zincblende magnesium selenide | HSE06@PBE | calculated bandgap energy 3.44 eV [expt.: band gap 4.05 eV (zinc blende, 300 K)]
titanium nitride | PBE | electronic density of states near the Fermi level (within about 0.2 eV) 0.427 states/eV per atom | avg. Fermi velocity v_F 6.982 10⁵ m/s
SrPbSn2O6 (P4/mmm) | LDA | electron band mass 0.21 m₀
tetragonal diiron arsenide | WC | electronic density of states near the Fermi level (within about 0.2 eV) 0.930 states/eV per atom | spin polarization near E_F -71.32 % | max. atomic spin moment m_s 2.395 μB [expt.: ordered moment 1.28 μB (for Fe, neutron diffraction)]
BaSrCr2O6 (No. 225), +2% isotropic strain within the (001) plane | PET-OMat-S (machine-learned potential) | total energy per atom referenced to zero strain 4.254 meV/atom | average in-plane stress (σ_xx + σ_yy)/2 (tensile > 0) 3.127 GPa
FeCrSiGe (No. 4), (100) in-plane biaxial strain of +1%, no out-of-plane cell relaxation | PBEsol | electronic density of states near the Fermi level (within about 0.2 eV) 0.854 states/eV per atom | spin polarization near E_F -18.19 % | max. atomic spin moment m_s 0.801 μB | average in-plane stress (σ_xx + σ_yy)/2 (tensile > 0) 4.405 GPa
Rb6CoGe2O8 (No. 2) | PBE+U | calculated lowest unoccupied minus highest occupied band energy on the Brillouin-zone sampling grid (can exceed the band gap, 0 if smaller than 0.1 eV) 1.75 eV
In3Ga2Sb3As2 (No. 44) | LDA | formation energy from the elements -0.13 eV per atom
SnBiSbTe4, sheet, +3% uniaxial strain in its plane, at right angles to a shortest lattice vector, other dimensions held | HSE06@PBE | calculated bandgap energy 0.83 eV
La2RuAlO6 (No. 87) | r2SCAN | cell volume per atom 11.7 Å³ per atom
Ag3Mo (No. 225) | LDA (VWN) (remark: not the ground state) | electronic density of states near the Fermi level (within about 0.2 eV) 1.218 states/eV per atom | avg. Fermi velocity v_F 1.703 10⁵ m/s | spin polarization near E_F 38.19 % | max. atomic spin moment m_s 0.359 μB
CdAgPO4 (No. 63), -1% isotropic strain within the (001) plane | r2SCAN | calculated direct band gap 2.356 eV
Ni3CuAl4 (No. 123), uniaxial strain ∥ [001]: +3% | PBEsol | electronic density of states near the Fermi level (within about 0.2 eV) 0.316 states/eV per atom | total energy per atom referenced to zero strain 4.416 meV/atom | uniaxial stress σ (positive in tension) 3.365 GPa
Ge3Si5C4 (Pm), +1.6% biaxial strain in the (100) plane | r2SCAN | cell volume per atom 13.9 Å³ per atom
Nb2S3Se (No. 160) | GFN1-xTB (tight binding) | electronic density of states near the Fermi level (within about 0.2 eV) 1.429 states/eV per atom
KAg2BN2 (No. 139) | LDA (remark: doubtful) | electronic density of states near the Fermi level (within about 0.2 eV) 0.066 states/eV per atom
HfMoN2 (P-3m1), -1.5% biaxial strain in the (0001) plane | PBE | cell volume per atom 10.8 Å³ per atom
WCrO6 (No. 123), -1% isotropic strain within the (001) plane | r2SCAN | magnetization M 0.02 Bohr magnetons per atom
ScCu2InS4 (I-4), -0.75% biaxial strain in the (100) plane | MACE-MPA-0 (machine-learned potential) | total energy per atom referenced to zero strain 0.335 meV/atom | average in-plane stress (σ_xx + σ_yy)/2 (tensile > 0) -0.333 GPa
ScIn2BN4 (No. 156) | HSE06 | calculated bandgap energy 1.66 eV
Pd6GeSi2 (No. 174) | r2SCAN | formation energy from the elements -0.65 eV per atom
YSc2AlN4 (No. 8) | PET-MAD-S 1.6 (machine-learned potential) | K_0 172 GPa
ZrTi3O8 (Cm) | LDA (remark: doubtful) | electron band mass 1.99 m₀
Al2PAs (R3m), +3% biaxial strain in the (0001) plane, other dimensions held | PBEsol | ⟨d_NN⟩ 2.432 Å | d_min(P–first shell) 2.394 Å | maximum distance from P to its first-shell neighbors 2.455 Å